B2 HoAu: theory against experiment

Volume: calculated: r²SCAN 22.42 Å³/atom; PBE 23 Å³/atom | lab: 22.20 Å³/atom (diffraction)